{"formula": "In3P2As", "sg": "Imm2, No. 44", "xc": "GFN1-xTB (tight binding)", "mean atomic volume [Å^3/atom]": 27.0}
{"formula": "LuNbO4", "sg": "P2/c, No. 13", "xc": "GGA-PBEsol", "mean atomic volume [Å^3/atom]": 11.6}
{"formula": "SrRh3Zn2", "sg": "P6/mmm, No. 191", "xc": "GGA-PBEsol", "mean atomic volume [Å^3/atom]": 17.0}
{"formula": "Hg2Zn3S2Te3", "sg": "R3m", "case": "+0.5% biaxial strain in the (10-10) plane", "xc": "HSE06 hybrid DFT", "mean atomic volume [Å^3/atom]": 27.8}
{"formula": "InAl5Sb6", "sg": "C222, No. 21", "xc": "r2SCAN meta-GGA", "mean atomic volume [Å^3/atom]": 30.4}
{"formula": "V2Os", "sg": "P-3m1, No. 164", "xc": "HSE06 hybrid DFT", "mean atomic volume [Å^3/atom]": 13.2}
{"formula": "Sn4F4I3Br", "sg": "Cm, No. 8", "xc": "r2SCAN+rVV10+SOC", "mean atomic volume [Å^3/atom]": 25.8}
{"formula": "VRe2", "sg": "I4/mmm", "xc": "HSE06 hybrid DFT", "mean atomic volume [Å^3/atom]": 14.0}
{"formula": "CdZnTe2", "sg": "I-42d, No. 122", "xc": "vdW-DF-C09", "mean atomic volume [Å^3/atom]": 31.6}
{"formula": "Cd2Zn3O5", "sg": "Cm, No. 8", "case": "+1.2% [100] uniaxial strain", "xc": "r2SCAN meta-GGA", "mean atomic volume [Å^3/atom]": 13.4}
{"formula": "rock-salt ZrN", "sg": "Fm-3m", "xc": "DFT-LDA", "mean atomic volume [Å^3/atom]": 11.6, "experiment": "volume 11.99 Å³/atom (diffraction)"}
{"formula": "antifluorite Be2Si", "xc": "vdW-DF2", "mean atomic volume [Å^3/atom]": 12.5}
{"formula": "RbKH2I4", "sg": "I222, No. 23", "xc": "HISS", "mean atomic volume [Å^3/atom]": 37.0}
{"formula": "BaCaSe6", "sg": "Amm2, No. 38", "xc": "GGA-PBEsol", "mean atomic volume [Å^3/atom]": 29.4}
{"formula": "ScInAl2N4", "sg": "P-4m2, No. 115", "case": "at a pressure of 5 GPa", "xc": "r2SCAN meta-GGA", "mean atomic volume [Å^3/atom]": 12.3}
{"formula": "LaPtGe2Sn", "sg": "I4mm", "xc": "rev-vdW-DF2", "mean atomic volume [Å^3/atom]": 23.0}
{"formula": "TiAsH", "sg": "F-43m, No. 216", "xc": "BLYP", "mean atomic volume [Å^3/atom]": 16.6}
{"formula": "ZrNi2As2", "sg": "P-3m1, No. 164", "xc": "DFT-LDA", "mean atomic volume [Å^3/atom]": 15.4}
{"formula": "Pb3Zn2S2Te3", "sg": "Cm", "xc": "MACE-MPA-0 (machine-learned potential)", "mean atomic volume [Å^3/atom]": 32.5}
{"formula": "Mg2GaPN4", "sg": "Pmn21", "case": "-0.8% biaxial strain in the (001) plane", "xc": "GGA-PBEsol", "mean atomic volume [Å^3/atom]": 10.9}
{"formula": "GaBPSb", "sg": "I212121, No. 24", "xc": "r2SCAN meta-GGA", "mean atomic volume [Å^3/atom]": 18.9}
{"formula": "KLiBe2As2", "sg": "P-3m1, No. 164", "xc": "PET-OMAD-S+D3(BJ) (machine-learned potential)", "remark": "doubtful: it relaxed to a cell whose proportions differ from the given one's by over 8%", "mean atomic volume [Å^3/atom]": 16.4}
{"formula": "Cs2NaAsBrCl5", "sg": "I4mm, No. 107", "xc": "HSE06 hybrid DFT", "mean atomic volume [Å^3/atom]": 30.8}
{"formula": "Ti2Mo2CN", "sg": "Imm2", "xc": "optB88-vdW", "mean atomic volume [Å^3/atom]": 12.6}
{"formula": "ScCd2", "sg": "P6/mmm, No. 191", "xc": "GGA-PBEsol", "mean atomic volume [Å^3/atom]": 20.9}
{"formula": "BaAs2", "sg": "P21/m, No. 11", "xc": "MACE-MPA-0 (machine-learned potential)", "remark": "doubtful: it relaxed to a cell whose proportions differ from the given one's by over 8%", "mean atomic volume [Å^3/atom]": 30.1, "experiment": "BaAs2 (Pc): volume 28.99 Å³/atom (diffraction)"}
{"formula": "MgZnO2", "sg": "P3m1, No. 156", "case": "-2% equibiaxial strain in (0001)", "xc": "rigid-ion Morse (force field)", "mean atomic volume [Å^3/atom]": 11.7}
{"formula": "CoNiZnSi", "sg": "F-43m, No. 216", "xc": "GGA-PBEsol", "mean atomic volume [Å^3/atom]": 10.9}
{"formula": "Li4AgBr5", "sg": "R3m, No. 160", "xc": "PET-OMat-S (machine-learned potential)", "mean atomic volume [Å^3/atom]": 26.8}
{"formula": "CaTlO6I", "sg": "P312, No. 149", "xc": "GGA-PBEsol", "mean atomic volume [Å^3/atom]": 14.1}
{"formula": "CoAu3", "sg": "P4/mmm, No. 123", "xc": "DFT-LDA", "remark": "not the ground state", "mean atomic volume [Å^3/atom]": 15.1}
{"formula": "NaAg3TiS4", "sg": "P-43m, No. 215", "xc": "LAK", "mean atomic volume [Å^3/atom]": 25.7}